{"compound": "rhombohedral LiFeSnPbO6", "space_group": "R3, rhombohedral", "method": "SevenNet-0 (machine-learned potential)", "isotropic shear modulus μ (Hill approximation) [GPa]": 48.43, "VRH-averaged elastic modulus E [GPa]": 123.8, "second-order elastic constant C11 [GPa]": 181.3, "second-order elastic constant C12 [GPa]": 78.86, "second-order elastic constant C13 [GPa]": 54.05, "second-order elastic constant C33 [GPa]": 122.9}
{"compound": "monoclinic Mg2Ir3Zn6", "space_group": "C2/m, monoclinic", "method": "PET-OMAD-S (machine-learned potential)", "isotropic shear modulus μ (Hill approximation) [GPa]": 37.09, "VRH-averaged elastic modulus E [GPa]": 102.3, "Poisson's ratio (Hill)": 0.379, "longitudinal sound velocity vl (polycrystalline) [km s⁻¹]": 4.180, "transverse wave speed cT in a polycrystalline solid [km s⁻¹]": 1.842, "Debye temperature ΘD from the average sound velocity [K]": 256.6}
{"compound": "tetragonal LaYCd6", "space_group": "P4/mmm, tetragonal", "method": "SevenNet-0 (machine-learned potential)", "isotropic shear modulus μ (Hill approximation) [GPa]": 10.01, "VRH-averaged elastic modulus E [GPa]": 28.21, "second-order elastic constant C11 [GPa]": 70.19, "second-order elastic constant C12 [GPa]": 37.32, "second-order elastic constant C13 [GPa]": 48.77, "second-order elastic constant C33 [GPa]": 57.78}
{"compound": "Ca2LaInSe4", "space_group": "P2/m", "method": "r²SCAN", "isotropic shear modulus μ (Hill approximation) [GPa]": 24.00, "VRH-averaged elastic modulus E [GPa]": 61.32, "Poisson's ratio (Hill)": 0.278, "longitudinal sound velocity vl (polycrystalline) [km s⁻¹]": 4.070, "transverse wave speed cT in a polycrystalline solid [km s⁻¹]": 2.257, "Debye temperature ΘD from the average sound velocity [K]": 244.7}
{"compound": "Ca4BiTe2Br", "space_group": "I4/mmm", "method": "PET-OMAD-S (machine-learned potential)", "isotropic shear modulus μ (Hill approximation) [GPa]": 22.59, "VRH-averaged elastic modulus E [GPa]": 56.33, "second-order elastic constant C11 [GPa]": 89.05, "second-order elastic constant C12 [GPa]": 14.02, "second-order elastic constant C13 [GPa]": 14.52, "second-order elastic constant C33 [GPa]": 71.19}
{"compound": "rhombohedral Sb2S2Te", "space_group": "R-3m, rhombohedral", "method": "PET-OMat-S+D3(BJ) (machine-learned potential)", "isotropic shear modulus μ (Hill approximation) [GPa]": 18.25, "VRH-averaged elastic modulus E [GPa]": 47.77, "second-order elastic constant C11 [GPa]": 62.00, "second-order elastic constant C12 [GPa]": 30.45, "second-order elastic constant C13 [GPa]": 33.19, "second-order elastic constant C33 [GPa]": 56.89}
{"compound": "triclinic Ba3SrCu4O6", "space_group": "P1, triclinic", "method": "MACE-MPA-0+D3(BJ) (machine-learned potential)", "isotropic shear modulus μ (Hill approximation) [GPa]": 15.97, "VRH-averaged elastic modulus E [GPa]": 43.10, "maximum phonon frequency at Γ (simulation cell) [cm^-1]": 749.6, "ΔE_mix vs. C2/m Ba2Cu2O3 and C2/m Sr2Cu2O3 [meV per atom]": 3.341, "Poisson's ratio (Hill)": 0.349, "longitudinal sound velocity vl (polycrystalline) [km s⁻¹]": 3.734}
{"compound": "tetragonal LaPd2SbP", "space_group": "P4/nmm, tetragonal", "method": "GGA-PBEsol", "isotropic shear modulus μ (Hill approximation) [GPa]": 39.66, "VRH-averaged elastic modulus E [GPa]": 107.3, "second-order elastic constant C11 [GPa]": 172.9, "second-order elastic constant C12 [GPa]": 97.83, "second-order elastic constant C13 [GPa]": 89.69, "second-order elastic constant C33 [GPa]": 191.4}
{"compound": "Ni2GaSi", "space_group": "P4/mmm", "method": "MACE-MPA-0 (machine-learned potential)", "isotropic shear modulus μ (Hill approximation) [GPa]": 32.20, "VRH-averaged elastic modulus E [GPa]": 90.25, "second-order elastic constant C11 [GPa]": 183.6, "second-order elastic constant C12 [GPa]": 144.0, "second-order elastic constant C13 [GPa]": 141.3, "second-order elastic constant C33 [GPa]": 159.6}
{"compound": "hexagonal Zr6AlAs2", "space_group": "P-62m, hexagonal", "method": "PET-OMat-S (machine-learned potential)", "isotropic shear modulus μ (Hill approximation) [GPa]": 51.48, "VRH-averaged elastic modulus E [GPa]": 134.1, "second-order elastic constant C11 [GPa]": 186.5, "second-order elastic constant C12 [GPa]": 90.16, "second-order elastic constant C13 [GPa]": 82.57, "second-order elastic constant C33 [GPa]": 145.7}
{"compound": "Ta2WB6", "space_group": "R-3m", "method": "MACE-MPA-0 (machine-learned potential)", "isotropic shear modulus μ (Hill approximation) [GPa]": 185.8, "VRH-averaged elastic modulus E [GPa]": 447.9, "maximum phonon frequency at Γ (simulation cell) [cm^-1]": 841.4, "ΔE_mix vs. P6/mmm TaB2 and P6/mmm WB2 [meV per atom]": -19.33, "Poisson's ratio (Hill)": 0.206, "longitudinal sound velocity vl (polycrystalline) [km s⁻¹]": 6.371}
{"compound": "hexagonal Mg3Y3Pt2Al", "space_group": "P-62m, hexagonal", "method": "PET-OMAD-S (machine-learned potential)", "isotropic shear modulus μ (Hill approximation) [GPa]": 24.71, "VRH-averaged elastic modulus E [GPa]": 66.63, "second-order elastic constant C11 [GPa]": 102.8, "second-order elastic constant C12 [GPa]": 49.08, "second-order elastic constant C13 [GPa]": 67.91, "second-order elastic constant C33 [GPa]": 83.16}
{"compound": "trigonal Fr4K2ICl5", "space_group": "P-3m1, trigonal", "method": "PET-MAD-S 1.6 (machine-learned potential)", "isotropic shear modulus μ (Hill approximation) [GPa]": 5.54, "VRH-averaged elastic modulus E [GPa]": 14.64, "second-order elastic constant C11 [GPa]": 20.27, "second-order elastic constant C12 [GPa]": 7.81, "second-order elastic constant C13 [GPa]": 11.05, "second-order elastic constant C33 [GPa]": 23.20}
{"compound": "orthorhombic Ta2NbGaN", "space_group": "Cmc21, orthorhombic", "method": "PET-OMat-S (machine-learned potential)", "isotropic shear modulus μ (Hill approximation) [GPa]": 78.56, "VRH-averaged elastic modulus E [GPa]": 208.5, "maximum phonon frequency at Γ (simulation cell) [cm^-1]": 618.0, "ΔE_mix vs. Cmcm Ta3GaN and Cmcm Nb3GaN [meV per atom]": -6.610, "Poisson's ratio (Hill)": 0.327, "longitudinal sound velocity vl (polycrystalline) [km s⁻¹]": 5.012}
{"compound": "monoclinic Mo3WPt8", "space_group": "C2/m, monoclinic", "method": "PET-OMAD-S (machine-learned potential)", "isotropic shear modulus μ (Hill approximation) [GPa]": 132.3, "VRH-averaged elastic modulus E [GPa]": 344.1, "maximum phonon frequency at Γ (simulation cell) [cm^-1]": 212.3, "ΔE_mix vs. Immm WPt2 and Immm MoPt2 [meV per atom]": -0.066, "Poisson's ratio (Hill)": 0.301, "longitudinal sound velocity vl (polycrystalline) [km s⁻¹]": 4.956}
{"compound": "BaSrMg5Ag5", "space_group": "Pmmm", "method": "SevenNet-0 (machine-learned potential)", "isotropic shear modulus μ (Hill approximation) [GPa]": 18.21, "VRH-averaged elastic modulus E [GPa]": 48.01, "maximum phonon frequency at Γ (simulation cell) [cm^-1]": 257.6, "ΔE_mix vs. Pmmm Sr2Mg5Ag5 and Pmmm Ba2Mg5Ag5 [meV per atom]": -0.530, "Poisson's ratio (Hill)": 0.318, "longitudinal sound velocity vl (polycrystalline) [km s⁻¹]": 3.688}
{"compound": "monoclinic InGa6PN3Sb3", "space_group": "Cm, monoclinic", "method": "PET-OMat-S (machine-learned potential)", "isotropic shear modulus μ (Hill approximation) [GPa]": 29.62, "VRH-averaged elastic modulus E [GPa]": 77.77, "maximum phonon frequency at Γ (simulation cell) [cm^-1]": 518.4, "Poisson's ratio (Hill)": 0.313, "longitudinal sound velocity vl (polycrystalline) [km s⁻¹]": 4.311, "transverse wave speed cT in a polycrystalline solid [km s⁻¹]": 2.250}
{"compound": "tetragonal CrRh", "space_group": "P4/mmm, tetragonal", "method": "MACE-MPA-0 (machine-learned potential)", "isotropic shear modulus μ (Hill approximation) [GPa]": 125.7, "VRH-averaged elastic modulus E [GPa]": 307.3, "second-order elastic constant C11 [GPa]": 353.0, "second-order elastic constant C12 [GPa]": 31.04, "second-order elastic constant C13 [GPa]": 139.6, "second-order elastic constant C33 [GPa]": 360.0}
{"compound": "monoclinic Ge6S3Se2Te", "space_group": "Cm, monoclinic", "method": "GGA-PBEsol", "isotropic shear modulus μ (Hill approximation) [GPa]": 29.13, "VRH-averaged elastic modulus E [GPa]": 66.56, "Poisson's ratio (Hill)": 0.142}
{"compound": "tetragonal Fe3Co2Ni3", "space_group": "P4mm, tetragonal", "method": "SevenNet-l3i5 (machine-learned potential)", "isotropic shear modulus μ (Hill approximation) [GPa]": 99.23, "VRH-averaged elastic modulus E [GPa]": 252.3, "second-order elastic constant C11 [GPa]": 321.4, "second-order elastic constant C12 [GPa]": 23.79, "second-order elastic constant C13 [GPa]": 189.6, "second-order elastic constant C33 [GPa]": 330.4}
{"compound": "monoclinic RbTlIn2I2Cl2", "space_group": "P2/m, monoclinic", "method": "PET-MAD-S 1.6 (machine-learned potential)", "isotropic shear modulus μ (Hill approximation) [GPa]": 5.68, "VRH-averaged elastic modulus E [GPa]": 15.25, "maximum phonon frequency at Γ (simulation cell) [cm^-1]": 104.4, "Poisson's ratio (Hill)": 0.342, "longitudinal sound velocity vl (polycrystalline) [km s⁻¹]": 2.322, "transverse wave speed cT in a polycrystalline solid [km s⁻¹]": 1.137}
{"compound": "monoclinic Al2Ga2TeSeS2", "space_group": "Cm, monoclinic", "method": "PET-OMAD-S+D3(BJ) (machine-learned potential)", "isotropic shear modulus μ (Hill approximation) [GPa]": 20.03, "VRH-averaged elastic modulus E [GPa]": 49.84, "maximum phonon frequency at Γ (simulation cell) [cm^-1]": 408.6, "Poisson's ratio (Hill)": 0.244}
{"compound": "orthorhombic ZrIrGe", "space_group": "Pnma, orthorhombic", "method": "SevenNet-0 (machine-learned potential)", "isotropic shear modulus μ (Hill approximation) [GPa]": 35.25, "VRH-averaged elastic modulus E [GPa]": 99.02, "Poisson's ratio (Hill)": 0.405, "longitudinal sound velocity vl (polycrystalline) [km s⁻¹]": 4.371, "transverse wave speed cT in a polycrystalline solid [km s⁻¹]": 1.750, "Debye temperature ΘD from the average sound velocity [K]": 229.0, "experimental value": "Debye temperature 374 K (polycrystal, calorimetric, T^3 term of low-temperature specific heat)"}
{"compound": "monoclinic In4AlP2Sb3", "space_group": "Cm, monoclinic", "method": "GGA-PBEsol", "isotropic shear modulus μ (Hill approximation) [GPa]": 25.76, "VRH-averaged elastic modulus E [GPa]": 66.42, "Poisson's ratio (Hill)": 0.289, "empirically predicted hardness HV [GPa]": 3.890, "longitudinal sound velocity vl (polycrystalline) [km s⁻¹]": 4.102, "transverse wave speed cT in a polycrystalline solid [km s⁻¹]": 2.234}